crystal & space group & system & experimental value & method & calculated VBM–CBM gap [eV] \\
\hline
C49-Si₂Ti & - & +2% (100) biaxial strain, out-of-plane dimension fixed & unstrained Si2Ti (C49, Cmcm): band gap 0 eV (metallic, no gap) & HISS & 0.0 \\
CaO₈Sc₄Sr & F-43m, cubic & biaxially strained by +2.25% in the (110) plane & - & DFT-PBEsol & 3.6 \\
Cr3Si-type GeV₃ & - & +2.4% [110] uniaxial strain & unstrained GeV3 (Pm-3n): band gap 0 eV (a metal, no gap) & WC & 0.0 \\
Rb2LiScF6 & Fm-3m & - & - & DFT-HSE06 & 9.4 \\
RbScTe₂ & R-3m, rhombohedral & -0.5% [1-100] uniaxial strain & - & DD-RSH-CAM+SOC & 1.6 \\
W4S7Se & Cm & - & - & DFT-r2SCAN & 1.1 \\
GaSb & - & biaxially strained by +0.8% in the (111) plane & unstrained GaSb (cubic, F-43m): band gap 0.7 eV (300 K) & WC & 0.0 \\
GaLiSe₂ & P3m1, trigonal & - & GaLiSe2 (Pna21): band gap 3.66 eV (at 80 K, from the optical absorption edge, on a single crystal) & DFT-HSE06 & 0.9 \\
AlN₅Sc₂Y₂ & R-3m, rhombohedral & - & - & evGW0@r2SCAN & 1.0 \\
Cd₂Hg₂Se₃Te & Pm, monoclinic & biaxially strained by -1.5% in the (100) plane & - & DFT (LDA) & 0.0 \\
Br₆PdRa & R-3m, rhombohedral & - & - & DFT-HSE06 & 1.0 \\
BiSeO & I4/mmm & -1% uniaxial strain along [001] & - & r2SCAN0 & 1.8 \\
SSeTe₄Zn₆ & I222, orthorhombic & - & - & rVV10 & 0.2 \\
PdV₂ & P4/nmm, tetragonal & - & - & DFT-HSE06 & 0.0 \\
rock-salt ScSe & Fm-3m & -2% biaxial strain in the (001) plane & - & DFT-PBEsol & 0.0 \\
Cr₃MnSn₂ & P4mm, tetragonal & - & - & DFT (LDA) & 0.0 \\
WPtCd & P4/nmm & +3% biaxial strain in the (001) plane, other dimensions held & - & DFT-HSE06 & 0.0 \\
CdKRbTe₂ & I-4m2, tetragonal & - & - & DFT-HSE06 & 1.3 \\
AuV₈ & I4/mmm, tetragonal & biaxially strained by -1% in the (001) plane & - & DFT-HSE06 & 0.0 \\
AgIn₃La₂ & P3m1, trigonal & at p = 3 GPa & - & DFT-HSE06 & 0.0 \\
BaCu₃O₄ & Cmmm, orthorhombic & biaxially strained by +2% in the (010) plane & - & PBEsol+DMFT & 0.0 \\
CoCu₂In & P4/mmm, tetragonal & - & - & DFT-PBEsol & 0.0 \\
Cs₃MoNaO₈W & P3m1, trigonal & biaxially strained by +0.5% in the (0001) plane & - & DFT-r2SCAN & 5.1 \\
Zr2PtS4Se2 & P3m1 & - & - & HSE06+D3(BJ) & 1.0 \\